Within DFT (r2SCAN), LaAuSn (P63mc) (+1% biaxial strain in the (0001) plane) is found to have a strain energy of 2.001 meV atom⁻¹ and an average in-plane stress (σ_xx + σ_yy)/2 (tensile > 0) of 1.210 GPa.
Within HLE17, Ag2Zn2In2TeSe5 (P1) is found to have a computed VBM–CBM gap of 0.73 eV.
CsLiZnO2 (I-4m2) was studied in DFT (r2SCAN) (remark: without LO-TO splitting), where its highest optical phonon frequency at Γ equals 501 cm-1.
Within WC, VGeSi (I4mm) is found to have a density of states within about 0.2 eV of the Fermi energy of 0.417 states/eV per atom and an avg. Fermi velocity v_F of 4.880 10⁵ m/s.
Within DFT (LDA), ScHfNi (P4/nmm) (remark: doubtful: it includes the strain energy of another functional's geometry) is found to have a formation energy from the elements of -0.27 eV per atom.
Within LDA (VWN), Bi4Te4SeS (P2/m) (remark: doubtful: the gap is so narrow that the bands may be inverted) is found to have a hole effective mass (harmonic mean over directions) of 0.136 m_0.
CaMgS2 (P4/mmm) ((001) in-plane biaxial strain of +3.6%) was studied in r2SCAN+D4, where its mean atomic volume equals 21.6 Å³ per atom.
MgZn5Se6 (P3m1) was studied in DD-r2SCANH, where its computed VBM–CBM gap equals 3.02 eV.
MoAu5 (Cmmm) was studied in SCAN+rVV10 (remark: not the ground state), where its density of states within about 0.2 eV of the Fermi energy equals 0.492 states/eV per atom, its spin polarization around the Fermi energy equals 7.49 % and its largest single-site spin moment (m_max) equals 2.331 μ_B.
Within r2SCAN+D3(BJ), Ca2Al2S2Se3 (P-3m1) is found to have a hole effective mass (harmonic mean over directions) of 0.680 m_0.
When unstrained GaS (layered hexagonal, P63/mmc) is measured, the highest zone-centre phonon is 359 cm⁻¹ (Raman spectroscopy). Within r2SCAN+D4, gallium monosulfide (GaS) (Pnnm) (ε_[100] = +2%, uniaxial) (remark: without LO-TO splitting) is found to have a highest optical phonon frequency at Γ of 404 cm-1.
InAl3P3Bi (P3m1) (at 1.5 GPa) was studied in DFT (r2SCAN), where its relative volume change equals -2.080 %.
CdClI (P3m1) was studied in DFT (LDA), where its mean atomic volume equals 26.9 Å³ per atom.
Within DFT-PBEsol, CaLu2Ru (P4/mmm) is found to have a resistivity–mean free path product in the basal plane of 28.31 10⁻¹⁶ Ω m², a bulk resistivity × MFP, c direction of 16.10 10⁻¹⁶ Ω m², a Hill-averaged Poisson ratio of 0.258, a polycrystalline P-wave velocity of 3.411 km s⁻¹, a polycrystalline transverse sound velocity of 1.948 km s⁻¹ and a θ_D from elastic constants of 218.9 K.
Al4NP2As (P-4m2) was studied in PET-OMat-S (machine-learned potential), where its compression modulus equals 91 GPa.
Within rev-vdW-DF2, V4Pd (Fmmm) is found to have a density of states within about 0.4 eV of the Fermi energy of 1.353 states/eV per atom.
Within SevenNet-l3i5 (machine-learned potential), TaV2S5Se (P3m1) (remark: doubtful: it includes the strain energy of another functional's geometry) is found to have a formation energy from the elements of -0.88 eV per atom.
Sc2Sb (P4/nmm) was studied in TM, where its density of states within about 0.4 eV of the Fermi energy equals 0.840 states/eV per atom.
Within SOGGA, Cu2HgPbTe4 (I-42m) is found to have a computed VBM–CBM gap of 0.00 eV.
CaCo2Si2N (I4/mmm) was studied in DFT (r2SCAN), where its density of states within about 0.2 eV of the Fermi energy equals 0.588 states/eV per atom.
Within DFT (r2SCAN), GaAlSb2 (I-42d) is found to have a m_e* of 0.16 m_0.
In experiments on unstrained ZnS (phase not stated), the static permittivity is 8.3 (bulk value). 15R-zinc(II) sulfide ((0001) in-plane biaxial strain of -0.8%) was studied in DFT-PBEsol, where its ε(0) equals 8.8.
BaCaN4 (C2) (-3% biaxial strain parallel to (001), zero out-of-plane strain) was studied in PET-OMat-S (machine-learned potential) (remark: without LO-TO splitting), where its highest optical phonon frequency at Γ equals 1599 cm-1.
Within HSE12s, HfAgNiAl (P6_3mc) is found to have a density of states within about 0.2 eV of the Fermi energy of 0.463 states/eV per atom.
Sc2AgSn (Fm-3m) was studied in PET-OMat-S (machine-learned potential), where its isotropic shear modulus μ (Hill approximation) equals 21.81 GPa, its Young's modulus E in the Hill approximation equals 59.65 GPa, its second-order elastic constant C11 equals 80.91 GPa, its second-order elastic constant C12 equals 71.87 GPa, its second-order elastic constant C44 equals 53.00 GPa and its Hill-averaged Poisson ratio equals 0.367.
Within optPBE-vdW, YLuCu2Te4 (P2/m) is found to have a hole effective mass (harmonic mean over directions) of 0.322 m_0.
Within hybrid DFT (HSE06), LiK2BiCl6 (R3) (remark: without LO-TO splitting) is found to have a highest optical phonon frequency at Γ of 265 cm-1.
Within DFT-PBEsol, RbCu2VS4 (Ama2) is found to have a lowest q = 0 optical phonon frequency ν_opt (minus sign if imaginary) of 47.02 cm-1.
Within N12, strontium triarsenide (SrAs3) (C2/m) (lattice parameters set to SrP3 values) is found to have a computed VBM–CBM gap of 0.00 eV.
Within DFT (r2SCAN), Al3NbO7 (Cmcm) (remark: doubtful) is found to have a hole effective mass (harmonic mean over directions) of 2.119 m_0.
GaAlSTeSe (P1) was studied in PET-OMat-S (machine-learned potential), where its formation energy from the elements equals -0.64 eV per atom.
Cs2NaRhF6 (Fm-3m) was studied in PET-MAD-S 1.6+D3(BJ) (machine-learned potential), where its formation energy from the elements equals -2.70 eV per atom.